At the optB88-vdW level, Li substituting for Ag in Ba3Ag2 (space group R-3) (1 in 12) shows a density of states N(E) averaged over approximately E_F ± 0.4 eV of 0.894 states/eV per atom.
According to optB88-vdW, substitutional Li on the Bi site in rhombohedral BiFeO₃ (on 1 of 8 sublattice sites) has a total magnetization of the cell of 2 Bohr magnetons and a largest local magnetic moment (spin contribution) of 3.578 Bohr magnetons.
According to r2SCAN, a neutral Al monovacancy in TaFe₂Al (space group P4/mmm) (32-atom supercell, referenced to the pure elements) has an E_form of 5.0 eV.
According to LAK, a neutral Sn monovacancy (7-fold site) in Pt₃Sn₄ (space group R-3m) (cell size N_atoms = 28) has a density of states N(E) averaged over approximately E_F ± 0.4 eV of 0.315 states/eV per atom.
At the r2SCAN level, the (100) surface of Pb4CdS5 (space group Immm) (4.1 Å film) (remark: doubtful: the cells may differ in a second way, such as a distortion that only some of them made, so their differences needn't come from the stated change) shows an average nearest-neighbor distance of 2.627 Å.
At the PBEsol level, L10 FePt (space group P4/mmm) shows a total magnetization of the cell of 52.07 Bohr magnetons and a largest local magnetic moment (spin contribution) of 2.925 Bohr magnetons. Experimentally, it has an ordered moment of 2.8 μB (for Fe, by neutron diffraction, on a bulk sample).
According to MACE-MPA-0 (machine-learned potential), FeCo₃Ni₈ (space group P-31m) has a C44 of 79.59 GPa, a ν_VRH of 0.301, a polycrystalline longitudinal elastic wave velocity v_l of 6.161 km/s, a polycrystalline transverse sound velocity of 3.285 km/s and a Θ_D (elastic) of 490.5 K.
At the DD-RSH-CAM level, α-NiMoO4 (space group C2/m) shows a computed maximum gap around the Fermi energy of 4.855 eV, a computed ε(lowest unoccupied) − ε(highest occupied) of 4.855 eV and a largest local magnetic moment (spin contribution) of 1.814 Bohr magnetons. Experiment gives it a band gap of 2.0 eV and an ordered moment of 1.45 μB (for Ni, 1.5 K, neutron powder diffraction).
At the PBEsol level, the WC-type RuB(11-20) surface (thickness t = 7.1 Å) shows a γ_surf of 3.4 J/m².
At the PET-OMAD-S (machine-learned potential) level, Ga substituting for Al in YZn2Al2 (space group I4/mmm) (1 in 10) shows a substitution energy E_sub of -0.1 eV.
At the mBEEF level, the (110) surface of VNi2Zn (space group P4/mmm) (9.0 Å film) shows a density of states N(E) averaged over approximately E_F ± 0.2 eV of 0.719 states/eV per atom.
At the PET-OMAD-S+D3(BJ) (machine-learned potential) level, neutral Sn on the Pt site in SnPtS₃Se (space group Cm) (36-atom supercell, referenced to the pure elements) (remark: doubtful: it relaxed to a cell whose proportions differ from the given one's by over 8%) shows an E_form of -0.2 eV.
According to r2SCAN+D4, neutral Al on the As site (next to 3 Al and 1 Ga) in Ga₃Al₂P₂As₃ (space group Cm) (cell size N_atoms = 30) has a total magnetization of the cell of 2 Bohr magnetons and a largest local magnetic moment (spin contribution) of 0.284 Bohr magnetons.
At the PBEsol level, the (010) surface of SrPt2InSb (space group P21/m) (6.8 Å film) shows a vacuum work function of 3.9 eV.
According to PBEsol, substitutional Sc on the Ta site in C14 TaCo₂ (on 1 of 12 sublattice sites) has a substitution energy E_sub of 0.0 eV.
According to LDA, Sr substituting for Ba (site 1 of 2) in Ba3W2O9 (space group R-3m) (1 in 12) (remark: doubtful: it includes the strain energy of another functional's geometry) has a substitution energy E_sub of 0.0 eV.
At the WC level, RhNi₃Al₄ (space group P4/mmm) shows a density of states N(E) averaged over approximately E_F ± 0.2 eV of 0.369 states/eV per atom.
At the r2SCAN level, AgCu3 (space group Imma) shows a computed E_g of 0.0 eV.
According to PBEsol, the (10-11) surface of hexagonal FeGe (space group P6/mmm) (10.6 Å film) has an average nearest-neighbor distance of 2.375 Å, a geometric slab thickness excluding atomic radii of 10.72 Å and a minimum interatomic distance of 2.317 Å.
According to PBE0, the neutral Se self-interstitial in Cd₅ZnSeTe₅ (space group Cm) (cell size N_atoms = 36) has a computed maximum gap around the Fermi energy of 2.349 eV and a computed ε(lowest unoccupied) − ε(highest occupied) of 2.349 eV.
According to PBEsol, In3Al2NP4 (space group Cm) has a formation energy of -0.3 eV per atom.
According to PBEsol, substitutional Sb on the Ge site in cubic antiperovskite Ca₃GeO (space group Pm-3m) (on 1 of 8 sublattice sites) (remark: doubtful) has a substitution energy E_sub of -0.7 eV.
At the PBEsol+DMFT level, a slab cut parallel to the (10-10) plane of Hf₂AlB₆ (~9 Å slab cut parallel to {11-20} of the hexagonal parent structure, with Ti occupying the outermost Hf sites) shows a largest paramagnetic-state d-shell local moment at long times of 0.198 Bohr magnetons, a maximum instantaneous local moment of a d shell of 1.582 Bohr magnetons and a mass enhancement m*/m of 1.109.
At the HSE06 level, ULa₂O₆ (space group P-3m1) shows a formation energy of -3.5 eV per atom.
At the PET-OMAD-S (machine-learned potential) level, substitutional Tl on the Sn site (next to 1 Ge and 3 Sn) in Sn₅Ge₄Si₃ (space group Cm) (on 1 of 15 sublattice sites) shows a substitution energy E_sub of 0.7 eV.
According to HSE06, neutral Ga on the Co site in Zr₄CoGa (space group P4/mcc) (24-atom supercell, referenced to the pure elements) (remark: doubtful: it includes the strain energy of another functional's geometry) has an E_form of -1.3 eV.
According to HISS, the (11-20) surface of AgCu4Al3 (space group P3m1) (4.1 Å film) has a vacuum work function of 4.4 eV.
According to LDA, V₆SiC₃ (space group P2₁/m) has a density of states N(E) averaged over approximately E_F ± 0.4 eV of 0.639 states/eV per atom.
At the PBEsol level, a 2D slab of ordered GeS₁.₅Te₀.₅ shows a formation energy of -0.2 eV per atom.
According to BLYP, the (110) surface of Ta3In (space group P4/mmm) (4.8 Å film) has a vacuum work function of 4.0 eV.
According to BEEF-vdW, the Rb₂CaSn₂Se₄(010) surface (space group C2/m) (thickness t = 8.3 Å) has an IP of 4.4 eV.
At the LDA level, the (100) surface of TiMo6 (space group Fmmm) (7.8 Å film) shows a vacuum work function of 4.3 eV.